Simulation summary

formula & symmetry & case & experiment & functional & remark & result \\
\hline
CdI2-type HfS2 & - & nanosheet, number of layers: 3 & - & DFT (PBE) & - & VBM depth below vacuum 6.5 eV \\
Al1 In1 O3 & P63/mmc, #194 & - & - & r²SCAN+rVV10 & - & volume 11 Å³/atom \\
Mo2 W1 & - & (110) thin film, thickness ≈ 9 Å, Nb substituted for the outermost Mo & - & DFT (PBEsol) & - & mean density of states in a window of roughly ±0.2 eV centred on EF 0.781 states/eV per atom \\
ordered SnS0.5Se0.5 & P21/m, #11 & nanosheet, 1L & - & rev-vdW-DF2 & - & cleaving energy 0.5 J/m^2 \\
Co1 Ir1 Ni2 Si8 & R-3m, #166 & - & - & DFT-LDA & - & mean density of states in a window of roughly ±0.4 eV centred on EF 0.213 states/eV per atom \\
O1 Tl2 & R-3m, #166 & - & volume = 22.51 Å³/atom (diffraction) & rVV10 & - & volume 24 Å³/atom \\
Al2 B9 Ge1 Sb12 & Cm, #8 & two solute atoms far from each other & - & PBE+D3(BJ) & doubtful: it includes the strain energy of another functional's geometry & defect–defect interaction energy (negative if attractive) -0.281 eV \\
Al2 As2 Ga1 Sb1(010) & Cm, #8 & slab thickness = 6.3 Å & - & PET-OMAD-S (machine-learned potential) & - & specific surface energy 0.7 J/m^2 \\
ordered YCI0.75Br0.25 & - & nanosheet & - & DFT (PBE) & - & mean NN distance 2.240 angstrom; separation of the outermost nuclei along the surface normal 7.029 angstrom; lattice constant a 3.879 angstrom; cell length b 7.236 angstrom; mean interatomic distance between bromine and its 3 nearest neighbouring atoms 2.962 angstrom; mean interatomic distance between iodine and its 3 nearest neighbouring atoms 3.149 angstrom \\
Zn4SSeTe2 & P3m1 & (11-20) surface, 8.2 Å film & - & SevenNet-l3i5 (machine-learned potential) & - & specific surface energy 0.2 J/m^2 \\
2H-WS2 & P63/mmc, #194 & nanosheet, number of layers: 4 & WS2 (R3m): electron affinity = 3.62 eV (film, 1 layer, inverse photoemission with UPS) & DFT (PBE) & - & electron affinity 4.0 eV \\
Fe6 Mn1(100) & C2/m, #12 & slab thickness = 13.3 Å & - & DFT (PBE) & - & electron work function 4.2 eV \\